Computed values

r2SCAN+D3(BJ)-ATM gives the tetragonal Sc₄CSn₂ (001) surface (I4/mmm) (thickness t = 7.4 Å) a calculated lowest direct band-gap energy E_dir of 0.439 eV.
BLYP gives the tetragonal CsO₄Br (001) surface (I4₁/amd) (thickness t = 7.4 Å) a calculated lowest direct band-gap energy E_dir of 3.932 eV.
AM05 predicts that the hexagonal SrLiP (112̄0) surface (P6₃/mmc) (thickness t = 8.7 Å) has a calculated lowest direct band-gap energy E_dir of 1.109 eV.
PBEsol+D3(BJ) gives the (100) surface of Cs2MgSnTe4 (I-42m) (13.6 Å film) a calculated lowest direct band-gap energy E_dir of 1.404 eV.
TASK gives the rhombohedral lithium niobite (112̄0) surface (R3m) (thickness t = 10.1 Å) a calculated lowest direct band-gap energy E_dir of 1.006 eV.
GGA-PBEsol gives the trigonal PdNaO₆I (112̄0) surface (P312) (thickness t = 10.3 Å) a calculated lowest direct band-gap energy E_dir of 0.268 eV.
WC gives monoclinic Ag₂SiTe₃ (P2₁/c) a calculated lowest direct band-gap energy E_dir of 0.694 eV.
HSE12s gives the orthorhombic HgBeS₂ (100) surface (Pna2₁) (thickness t = 16.0 Å) a calculated lowest direct band-gap energy E_dir of 2.763 eV.
HSE gives the orthorhombic ordered In₀.₄Ga₀.₆As₀.₂Sb₀.₈ (100) surface (Imm2) (thickness t = 6.6 Å) a calculated lowest direct band-gap energy E_dir of 0.725 eV.
Measurements on bulk ZrNCl (R-3m) find a smallest direct gap of 3.4 eV (at an unstated temperature, by optical absorption). GW (G₀W₀@r2SCAN) predicts that a sheet of α-ZrNCl (Pmmn) (1 layer) has a calculated lowest direct band-gap energy E_dir of 3.437 eV.
r2SCAN+D3(BJ) gives a two-dimensional structure of trigonal Zr₂HfS₆ (P3̄1m) (layer count 3) a calculated lowest direct band-gap energy E_dir of 1.792 eV.
HSE predicts that the tetragonal sodium aluminum iodide (100) surface (I4̄) (thickness t = 14.3 Å) has a calculated lowest direct band-gap energy E_dir of 4.865 eV.
HSE predicts that the monoclinic ordered MgGe₀.₅Si₀.₅O₃ (010) surface (P2₁/c) (thickness t = 5.0 Å) has a calculated lowest direct band-gap energy E_dir of 4.551 eV.
HSEsol gives the tetragonal Y₂NBi (100) surface (P4/nmm) (thickness t = 9.0 Å) a calculated lowest direct band-gap energy E_dir of 0.687 eV.
evGW0@r2SCAN predicts that a two-dimensional structure of orthorhombic ordered ScOCl₀.₅Br₀.₅ (Pmm2) (1 ML) has a calculated lowest direct band-gap energy E_dir of 7.825 eV.
GGA-PBEsol predicts that monoclinic CdMg₂Se₃ (Cc) has a calculated lowest direct band-gap energy E_dir of 1.796 eV.
HISS gives orthorhombic InBi₃Te₆ (Cmc2₁) a calculated lowest direct band-gap energy E_dir of 0.781 eV.
HSE gives a (100)-oriented film of ZnSr₂PAs (approximately 14 Å thick, indexed in the unit cell of the ordered structure) a calculated lowest direct band-gap energy E_dir of 1.126 eV.
HSE03 predicts that the tetragonal ZnMg₂N₂ (110) surface (I4/mmm) (thickness t = 11.1 Å) has a calculated lowest direct band-gap energy E_dir of 1.709 eV.
HISS gives the rhombohedral Pt₃Te₈ (0001) surface (R3̄) (thickness t = 3.6 Å) (remark: doubtful) a calculated lowest direct band-gap energy E_dir of 0.387 eV.
HSE predicts that the (100) surface of FrLiHgSe2 (I-4m2) (4.4 Å film) has a calculated lowest direct band-gap energy E_dir of 2.521 eV.
In experiments on bulk BaTa2O6 (tetragonal, P4/mbm), the band gap is 3.8 eV. HSE gives the trigonal barium metatantalate (112̄0) surface (P3̄1m) (thickness t = 10.7 Å) a calculated lowest direct band-gap energy E_dir of 5.692 eV.
HSE03 predicts that the monoclinic ZrTl₂Se₃ (010) surface (P2₁/m) (thickness t = 4.0 Å) has a calculated lowest direct band-gap energy E_dir of 2.448 eV.
HSE predicts that monoclinic ordered WSe₀.₅Te₁.₅ (P2₁/m) has a calculated lowest direct band-gap energy E_dir of 1.313 eV.